Simulation summary

Within DFT-HSE06, delafossite AgFeO2 (R-3m) is found to have a calculated band gap of 2.37 eV. As measured, AgFeO2 (R-3m) has an optical gap of 1.82 eV (3-layer polytype, powder, diffuse reflectance).

BiPO4 (I41/amd) was studied in DFT-r2SCAN, where its ε_inf equals 3.93, its minimum optical phonon frequency at q = 0 equals 78 cm-1 and its highest phonon frequency at Γ with the non-analytical term correction equals 1148 cm-1.